tetragonal Hf5Mo2 (I4/mmm), lattice fixed to that of Ti5Mo2
functional: PBEsol
near-Fermi-level density of states (DOS, window half-width ≈ 0.2 eV): 1.087 states/eV per atom

orthorhombic MnFe2Si3 (Cmmm)
functional: HSE06
near-Fermi-level density of states (DOS, window half-width ≈ 0.2 eV): 0.311 states/eV per atom
spin polarisation of the electronic states near the Fermi level: 3.42 %
highest spin magnetic moment among all atomic sites: 3.091 μ_B

tetragonal ordered FeS0.25Te0.75 (P4mm), +4.5% biaxial (001) strain at constant perpendicular cell length
functional: LDA
magnetization M: 0.58 μB/atom

TaGe (Cmmm)
functional: PET-MAD-S 1.6 (machine-learned potential)
volume: 19.1 Å3/atom

rock-salt MgS (Fm-3m)
functional: PBEsol
heat of formation: -1.49 eV atom⁻¹
experimental value: formation enthalpy = -348 kJ/mol (niningerite, 298.15 K)

InSiTe3, sheet, +3% biaxial strain in its plane
functional: HSE06
ionization potential (IP): 5.90 eV

hexagonal indium monoantimonide (InSb) (P63/mmc), external pressure of 1 GPa
functional: LDA
theoretical E_gap: 0.00 eV
experimental value: InSb (F-43m) at ambient pressure: band gap = 0.16 eV

triclinic InSeCl7 (P1), external pressure of 1 GPa
functional: r2SCAN0
theoretical minimum direct band gap: 5.181 eV